| Crystal | Symmetry | System | lab value | Functional | Remark | Volume [Å³/atom] |
|---|---|---|---|---|---|---|
| LuPdSn<sub>2</sub> | P4/nmm, tetragonal | - | - | DFT-PBEsol | - | 21.5 |
| ScPb<sub>2</sub>NbO<sub>6</sub> | Amm2, orthorhombic | - | - | DFT (LDA) | - | 13.2 |
| orthorhombic ZnGeN<sub>2</sub> | Pna2<sub>1</sub>, orthorhombic | under uniaxial strain of +1% in the [001] direction | unstrained ZnGeN2 (Pna21): volume = 11.40 Å³/atom (diffraction) | PET-MAD-S 1.6 (machine-learned potential) | - | 11.4 |
| CsCl-type RhIn | Pm-3m, cubic | -1.5% (001) biaxial strain | unstrained RhIn (Pm-3m): volume = 16.32 Å³/atom (diffraction) | DFT-r2SCAN | - | 16.6 |
| Nb5Se2 | I4/mmm | - | - | rev-vdW-DF2 | - | 18.9 |
| Ga<sub>4</sub>B<sub>3</sub>As<sub>7</sub> | R3m, rhombohedral | -1% (0001) biaxial strain | - | PET-OMAD-S+D3(BJ) (machine-learned potential) | - | 17.9 |
| MgTiCdGa | Pmmm, orthorhombic | -1.5% (010) biaxial strain | - | MACE-MPA-0 (machine-learned potential) | - | 17.7 |
| Au<sub>2</sub>GeSe<sub>3</sub> | Imm2, orthorhombic | - | - | DFT-PBEsol | - | 24.8 |
| Y<sub>2</sub>STeH<sub>2</sub> | P-3m1, trigonal | - | - | DFT-PBEsol | - | 16.5 |
| La<sub>2</sub>PtBi<sub>2</sub> | P6<sub>3</sub>/mmc, hexagonal | - | - | DFT-r2SCAN | - | 30.9 |
| YMnFeGe<sub>2</sub> | I-4m2, tetragonal | +0.75% (001) biaxial strain | - | DFT-r2SCAN | doubtful | 17.5 |
| Cu2TlAlSe4 | Fmm2 | - | - | MACE-MPA-0 (machine-learned potential) | - | 24.3 |
| LaYAl<sub>2</sub>O<sub>6</sub> | Imm2, orthorhombic | under uniaxial strain of -0.8% in the [100] direction | - | DFT-r2SCAN | - | 10.5 |
| pyrite-type GeN<sub>2</sub> | Pa-3, cubic | - | - | DFT-HSE06 | - | 8.4 |
| C<sub>4</sub>H<sub>5</sub>N<sub>3</sub>O<sub>2</sub> | P1, triclinic | under an applied pressure of 4.5 GPa | C4H5N3O2 (P1) at ambient pressure: volume = 9.69 Å³/atom (105 K, diffraction) | r²SCAN+D4 | - | 7.8 |
| 2H-BaNiO₃ | - | - | volume = 13.20 Å³/atom (diffraction) | DFT-HSE06 | - | 13.2 |